| Formula | Space group | Case | Method | Remark | Result | expt. |
|---|---|---|---|---|---|---|
| RuNiAl₃ | I4mm, #107 | -1% biaxial strain in the (110) plane | DFT-PBE | - | out-of-plane strain ε⊥ for the (110) orientation 0.648 % | - |
| CoAg | Pm3̄m, #221 | - | DFT-PBE | - | net magnetization 0.85 μB per atom | - |
| ordered Sn₀.₅Ge₀.₅O₂ | Cmmm, #65 | -1.5% uniaxial strain along [010] | rigid-ion Morse (force field) | without LO-TO splitting | top zone-centre optical mode 938 cm-1 | - |
| MoNiSi | F4̄3m, #216 | - | revPBE | - | atomic volume 14.9 A^3/atom | - |
| MnPS3 | - | sheet, +1.5% biaxial strain in its plane | HSEsol | - | net magnetization 1.00 μB per atom | - |
| CuAu-ordered In₀.₅Ga₀.₅P | - | - | PBE+D3 | - | atomic volume 23.3 A^3/atom | - |
| WCrO₆ | Cmm2, #35 | - | PET-OMat-S (machine-learned potential) | - | atomic volume 13.6 A^3/atom | - |
| PbB₂CGe | Ima2, #46 | at 6 GPa | DFT-PBEsol | - | atomic volume 14.5 A^3/atom | - |
| ordered InP₀.₂As₀.₈ | R3m, #160 | - | DFT-PBEsol | - | ρ_calc 5.428 g/cc; average nearest-neighbor distance 2.609 Å; unit-cell parameter a 4.277 Å; lattice constant c 52.40 Å; In-site bond length averaged over the 4 nearest neighbours 2.620 Å | - |
| HfRhGe | P6̄2m, #189 | - | DFT-r2SCAN | - | average DOS within approximately ±0.2 eV of the Fermi level 0.573 states/eV per atom | - |
| ScGaO₃ | R3̄, #148 | on the lattice of InGaO3 | DFT (LDA) | - | hole conductivity effective mass (directional harmonic mean) 1.622 m₀ | - |
| ZnGeN₂ (zinc germanium nitride) | P6̄m2, #187 | - | DFT (LDA) | - | average DOS within approximately ±0.2 eV of the Fermi level 0.369 states/eV per atom | - |
| HfZrO4 | Cmmm | +4.5% shear strain between [100] and [010] | DFT-PBE | without LO-TO splitting | top zone-centre optical mode 762 cm-1 | - |
| PdTe2 | - | sheet | DFT-PBEsol | doubtful | hole conductivity effective mass (directional harmonic mean) 1.128 m₀ | - |
| MgCd₂Zn₃O₆ | Cm, #8 | +3.6% biaxial strain in the (100) plane | DFT-PBEsol | - | electron effective mass m* 0.11 m₀ | - |
| Li₄CuAsF₃ | P6/mmm, #191 | +2.25% uniaxial strain along [0001] | DFT-PBEsol | - | average DOS within approximately ±0.2 eV of the Fermi level 0.454 states/eV per atom | - |
| BaFe₂HfO₆ | R3, #146 | -1.2% biaxial strain in the (0001) plane | DFT-PBEsol | - | unit-cell parameter a 5.351 Å; lattice constant c 14.40 Å; ρ_calc 7.301 g/cc; average nearest-neighbor distance 2.016 Å; d_min(Ba–first shell) 2.579 Å; distance from barium to the furthest atom in its first coordination sphere 2.831 Å | - |
| Sr3Ir2O7 | Ccce | - | DFT-PBEsol | - | atomic volume 13.0 A^3/atom | - |
| ordered Ta₀.₇₅Nb₀.₂₅C | Pmmm, #47 | - | revTPSS | - | theoretical band gap 0.00 eV | - |
| Li2TaNbO6 | P4/m | - | DFT-PBE | doubtful: it includes the strain energy of another functional's geometry | E_f -2.50 eV per atom | - |
| NaLiNb2O6 | R3 | -1% biaxial strain in the (11-20) plane | DFT-PBEsol | - | electron effective mass m* 1.15 m₀ | - |
| WMoCSi | Pmm2, #25 | - | PET-OMAD-S (machine-learned potential) | - | Hill shear modulus 83.32 GPa; modulus of elasticity (Hill average) 224.8 GPa; polycrystalline Poisson's ratio ν (Hill average) 0.349; vL (polycrystal) 5.865 km s⁻¹; vt (polycrystal) 2.823 km s⁻¹; Debye temperature from elastic wave velocities 404.9 K | - |
| ordered Si₀.₅Ge₀.₅ | R3̄m, #166 | +3% biaxial strain in the (10-10) plane | GFN1-xTB (tight binding) | without LO-TO splitting | top zone-centre optical mode 413 cm-1 | Si0.5Ge0.5 (diamond-type random alloy, Fd-3m): highest zone-centre phonon = 490 cm⁻¹ (film, 300 K, Raman scattering) |
| Hf₂ZrSiO₈ | P4̄m2, #115 | at 1.5 GPa | PET-OMat-S (machine-learned potential) | - | atomic volume 10.8 A^3/atom | - |